formula  symmetry  case  method  remark  result  observed
Rh2O3  R-3c  -  revPBE  -  E_f -0.52 eV/atom  Rh2O3 (phase not stated): formation enthalpy -91.5 kcal/mol, or -0.794 eV/atom (298 K)
iseite (Mn2Mo3O8)  -  on the r2SCAN+U structure  PBE0  -  calculated electronic band gap 3.38 eV  -
BiTeCl  P63mc  -  optB88-vdW  -  E_f -0.69 eV/atom  formation enthalpy -0.571 eV per atom (give or take 0.023, at 298 K, from vapour pressures)
BaMnF4 (barium manganese fluoride)  Cmc21, orthorhombic  -  PBE0  -  incompressibility 57 GPa  -
MnP-type PdGe  Pnma, orthorhombic  -  r²SCANh  -  a-axis length 5.747 angstrom; lattice constant b 3.567 angstrom; unit-cell edge length c 6.229 angstrom  a = 5.8, b = 3.5 Å (powder, X-ray diffraction, on the paper's own axes)
HoVO4 (holmium vanadium oxide)  I41/amd, tetragonal  -  SCAN  -  c33 329 GPa; c44 48.8 GPa; c66 18.9 GPa  C33 310.5 GPa, C44 48.5 GPa, C66 16.1 GPa
scheelite-type BaMoO4  I41/a, tetragonal  on the r2SCAN structure  an optimally tuned hybrid with spin-orbit coupling  -  calculated Eg^dir 6.62 eV  optical gap 4.5 eV (scheelite, powder, ball-milled 5 h at 500 rpm, crystallite size 24 nm, UV-Vis absorption)
alpha-Cr2O3  -  -  B3LYP  -  a-axis length 4.991 angstrom; unit-cell edge length c 13.712 angstrom  a = 4.96, c = 13.584 Å
Ba3Gd2P4S16  Pbcn  -  r²SCAN  -  a-axis length 19.313 angstrom; lattice constant b 10.374 angstrom; unit-cell edge length c 12.767 angstrom  a = 19.127, b = 10.28, c = 12.648 Å (293 K, diffraction, on the paper's own axes)
GdRh  Pm-3m  -  r²SCAN+rVV10  -  cohesive energy E_coh 5.83 eV/atom  -
half-Heusler TiNiSn  -  -  DFT-LDA  -  volume per atom 16.4 A^3/atom  volume 17.44 Å³/atom (diffraction)
Pb2VO2(SeO3)2Cl  P21, monoclinic  -  PBE+D3  D3 may have made this false  E_f -1.38 eV/atom  -
La10OSe14  I41/acd, tetragonal  -  MS2  -  E_f -2.27 eV/atom  -
CsCl-type CsI  -  -  HSE  -  calculated electronic band gap 4.71 eV  band gap 6.37 eV
antifluorite Mg2Ge  Fm-3m, cubic  -  r²SCAN+D4  -  incompressibility 57 GPa  bulk modulus 54.6 GPa (Voigt average from measured stiffnesses)
Sr2CuO2Cl2  I4/mmm, tetragonal  -  GGA-PBEsol  -  volume per atom 17.1 A^3/atom  volume 17.63 Å³/atom (diffraction)
Ba2Cu3O4Cl2  I4/mmm, tetragonal  -  RPBE  -  a-axis length 5.601 angstrom; unit-cell edge length c 14.948 angstrom  a = 5.519, c = 13.834 Å (single crystal, single-crystal X-ray diffraction)
BaSrTi2O6  Fm-3m  -  HSEsol  -  a-axis length 7.814 angstrom  -
rock-salt SrO  Fm-3m  -  PBE0  of the electrons alone, at long wavelengths  refractive index n 1.83; double refraction 0.000  refractive index 1.87 (average index)
scheelite-type SrMoO4  I41/a  -  PBE+U  -  volume per atom 15.2 A^3/atom  volume 14.55 Å³/atom (diffraction)
UAs2 (uranium arsenide)  P4/nmm, tetragonal  -  B3LYP  -  U spin magnetic moment ms 2.04 Bohr magnetons  ordered moment 1.6 μB (for U, 4.2 K)
cubic perovskite TlMnCl3  -  -  vdW-DF2  -  shear modulus (isotropic average) 15.5 GPa; Young's modulus (isotropic average) 40.3 GPa; Poisson coefficient ν in the isotropic approximation 0.303; c11 53.8 GPa; c12 24.4 GPa; c13 24.4 GPa  -
B2 ScAl  Pm-3m, cubic  -  r²SCAN  -  E_f -0.47 eV/atom  -
alpha-Sb2Te3  -  -  BLYP  it relaxed far from the starting structure  volume per atom 57.2 A^3/atom  volume 31.24 Å³/atom (diffraction)